Computed values

Ta2CAs (R3m) by r2SCAN => basal-plane resistivity due to electron-phonon scattering at room temperature 24.13 uOhm cm, phonon-limited resistivity along the c axis at room temperature 19.96 uOhm cm, electron-phonon coupling parameter 0.740, electronic MFP λe (T = 300 K) 5.114 nm
Ti4SnGeAs2Te4 (I-42m) by GAM => N(E) within ~0.4 eV of EF 0.589 states/eV per atom
AlZn3 (Pm-3m) by WC => N(E) within ~0.4 eV of EF 0.304 states/eV per atom
PbLi2K2O4 (C2/m) by PBEsol => elastic Debye temperature θD 349.2 K
CsKRb2Li4Te4 (I4mm), -1.5% biaxial strain in the (001) plane by r2SCAN => V/N 32.3 Å³ per atom
4H-metallic silver by GFN1-xTB (tight binding) => lowest zone-center optical phonon frequency (negative if imaginary) 46.25 cm^-1
VPbO2 (R-3m), -2% uniaxial strain along [11-20] by BEEF-vdW => N(E) within ~0.2 eV of EF 0.825 states/eV per atom, mean carrier speed at the Fermi energy 2.325 10⁵ m/s, spin polarization near the Fermi level 90.26 %, maximum site-projected spin moment 1.743 μB, strain energy per atom -2.178 meV/atom, uniaxial stress (tension positive) -1.106 GPa
mercuric tungstate (I41/a) by N12 => V/N 13.0 Å³ per atom; vs experimental value: HgWO4 (C2/c): volume 13.47 Å³/atom (295 K, diffraction)